[r2SCAN+rVV10] Cu2InAlTe4 in I-4 (remark: without LO-TO splitting): ω_max(Γ) = 303 cm^-1
[DFT (r2SCAN)] CuZn2MnSe4 in I-42m (remark: without LO-TO splitting): ω_max(Γ) = 237 cm^-1
[DFT (r2SCAN)] ordered Sr0.25Ca0.75HfO3 in Pm (remark: without LO-TO splitting): ω_max(Γ) = 798 cm^-1
[r2SCAN+rVV10] MgGe2Te3 in Immm (remark: has imaginary modes; without LO-TO splitting): ω_max(Γ) = 191 cm^-1
[DFT (r2SCAN)] Sr6HfO8 in Fm-3m (remark: without LO-TO splitting): ω_max(Γ) = 581 cm^-1
[DFT (r2SCAN)] gallium iodate in P6_3 (remark: without LO-TO splitting): ω_max(Γ) = 833 cm^-1
[r2SCAN+rVV10] calcium borohydride diammoniate in Pbcn (remark: without LO-TO splitting): ω_max(Γ) = 3543 cm^-1
[DFT (r2SCAN)] Ba2Zn2SbAsF2 in P4mm (remark: without LO-TO splitting): ω_max(Γ) = 261 cm^-1
[r2SCAN+U] Cr3B7O13Cl in F-43c (remark: without LO-TO splitting): ω_max(Γ) = 1249 cm^-1
[r2SCAN+U] CaNi2O4 in P2/c (remark: without LO-TO splitting): ω_max(Γ) = 669 cm^-1
[r2SCAN+rVV10] La5InTe8 in I-4 (remark: without LO-TO splitting): ω_max(Γ) = 133 cm^-1
[r2SCAN+U] Sr2FeReO6 in C2/m (remark: has imaginary modes; without LO-TO splitting): ω_max(Γ) = 729 cm^-1
[r2SCAN+rVV10] Mo2Sb2O11 in R-3m (remark: has imaginary modes; without LO-TO splitting): ω_max(Γ) = 1031 cm^-1
[r2SCAN+rVV10] SnGe7Te8 in R3m (remark: without LO-TO splitting): ω_max(Γ) = 181 cm^-1
[DFT (r2SCAN)] RbNbO(SO4)2 in Pnma (remark: has imaginary modes; without LO-TO splitting): ω_max(Γ) = 1343 cm^-1
[DFT (r2SCAN)] Sr2HfO4 in P4_2/ncm (remark: without LO-TO splitting): ω_max(Γ) = 822 cm^-1
[DFT (r2SCAN)] La6SnO12 in P-1 (remark: has imaginary modes; without LO-TO splitting): ω_max(Γ) = 561 cm^-1
[r2SCAN+rVV10] C6H6NO8PrS in P-1 (remark: without LO-TO splitting): ω_max(Γ) = 3496 cm^-1
[DFT (r2SCAN)] Ba2CuAuO4 in P4/mmm (remark: without LO-TO splitting): ω_max(Γ) = 585 cm^-1
[DFT (r2SCAN)] KNaO in P4/nmm (remark: without LO-TO splitting): ω_max(Γ) = 340 cm^-1
[DFT (r2SCAN)] NiInCr4Se8 in F-43m (remark: without LO-TO splitting): ω_max(Γ) = 291 cm^-1
[DFT (r2SCAN)] HgAs2O6 in P-31m (remark: without LO-TO splitting): ω_max(Γ) = 736 cm^-1
[DFT (r2SCAN)] cubic zinc sulfide (remark: without LO-TO splitting): ω_max(Γ) = 273 cm^-1; vs experiment: highest zone-centre phonon = 277 cm⁻¹ (Raman scattering at room temperature)
[DFT (r2SCAN)] Y6RhO12 in R-3 (remark: without LO-TO splitting): ω_max(Γ) = 650 cm^-1